We ran DFT-r2SCAN on Hf4O9Sr (I-4) and found that its net spin moment is 0.0 μB per atom.
We ran DFT-r2SCAN on CdBr2 (Pnnm) and found that its volume is 29 A^3/atom.
We ran DFT-r2SCAN on Li4S4Ti (I-4) and found that its net spin moment is 0.0 μB per atom.
When BaYbCdSb2 (Cmc21) is calculated with DFT-r2SCAN, the bulk modulus B is 39 GPa.
When AlLiNi3O5 (Cm) is calculated with DFT-r2SCAN, the calculated band-gap energy is 2.4 eV.
When FHYb (P4/nmm) is calculated with DFT-r2SCAN, the ρ_calc is 8.33 g cm⁻³, the energy relative to competing phases is 69 meV/atom and the atomisation energy per atom is 4.04 eV per atom.
We ran DFT-r2SCAN on Pd2SnV (I4/mmm) and found that its calculated band-gap energy is 0.0 eV.
We ran DFT-r2SCAN on LiTlS (P213) and found that its volume is 24 A^3/atom.
We ran DFT-r2SCAN on Pa4U (C2/m) and found that its maximum local moment m_max is 1.58 μB, its saturation magnetic polarisation Js is 0.00 T, its absolute value of the spin polarization at EF is 0.0 % and its magnetic energy difference ΔE = E_other − EFM (lowest-energy other order) is -17 meV per magnetic atom.
When Mn5O6 (C2/m) is calculated with DFT-r2SCAN, the enthalpy of formation is -1.9 eV per atom.
When CrF4Li (P2/c) is calculated with r2SCAN+U, the volume is 10 A^3/atom.
When lutetium oxysulfide (Lu2O2S) (P-3m1) is calculated with DFT-r2SCAN, the ρ_calc is 8.87 g cm⁻³, the energy relative to competing phases is -96 meV/atom and the atomisation energy per atom is 6.87 eV per atom. Experiment gives it a density of 9.02 g/cm³ (hexagonal).
We ran DFT-PBE on LiBe2BS4 (Pc) and found that its ρ_calc is 2.31 g cm⁻³ and its atomisation energy per atom is 4.33 eV per atom.
We ran r2SCANh on LaScSe3 (Pnma) and found that its calculated band-gap energy is 2.3 eV.
When BiRe2O6 (C2/c) is calculated with DFT-r2SCAN, the calculated band-gap energy is 0.0 eV.
We ran DFT-r2SCAN on HfMnSb (P63/mmc) and found that its volume is 19 A^3/atom.
We ran DFT-r2SCAN on Ni5O8 (C2/m) and found that its volume is 9 A^3/atom.
When CuO16Pt11 (P-42m) is calculated with DFT-r2SCAN, the volume is 12 A^3/atom.
When cesium nonachlorodibismuthate (Cs3Bi2Cl9) (P-3m1) is calculated with a fit to the RPA's screening (on r2SCAN's bands), the screening parameter is 1.20 Å⁻¹.
We ran DFT-r2SCAN on Au8Rb3Sn6 (C2/m) and found that its ρ_calc is 8.91 g cm⁻³, its atomisation energy per atom is 3.14 eV per atom and its DOS at the Fermi level is 0.33 per eV per atom.
We ran DFT-r2SCAN on AlCu3Ga4O12 (Cm) and found that its ρ_calc is 5.60 g cm⁻³, its energy relative to competing phases is 62 meV/atom and its atomisation energy per atom is 4.67 eV per atom.
We ran DD-RSH-CAM with spin-orbit coupling on BiBrH2Na6 (P63/mmc) and found that its calculated DD-RSH-CAM Eg(min. direct) − Eg(fundamental) is 0.16 eV.
We ran DFT-r2SCAN on Fe3Co (R-3m) and found that its enthalpy of formation is -0.1 eV per atom.
We ran r2SCAN+U on FeLiO4Si (Pc) and found that its ρ_calc is 3.00 g cm⁻³ and its energy relative to competing phases is 48 meV/atom.
When NaV2O4 (Pmc21) is calculated with r2SCAN+U, the enthalpy of formation is -2.4 eV per atom.
When CdH6RuY (F-43m) is calculated with DFT-r2SCAN, the net spin moment is 0.0 μB per atom.
We ran r2SCAN+U on Al3Co3Cr2O12 (R3) and found that its net spin moment is 0.3 μB per atom.
We ran DFT-HSE06 on Be4Se5Zn (I-4) and found that its calculated band-gap energy is 3.6 eV.
We ran r2SCAN+rVV10 on AuKTe (P63/mmc) and found that its bulk modulus B is 34 GPa.
We ran PBE+U on Cs3MnO5Se (P-1) and found that its ρ_calc is 4.05 g cm⁻³.
We ran r2SCAN+rVV10 on As3Os3Si4 (Im-3m) and found that its volume is 15 A^3/atom.
We ran DFT-r2SCAN on dizirconium silicide (Zr2Si) (Pnma) (NSP calculation) and found that its volume is 20 A^3/atom. When Zr2Si (I4/mcm) is measured, the volume is 19.29 Å³/atom (diffraction).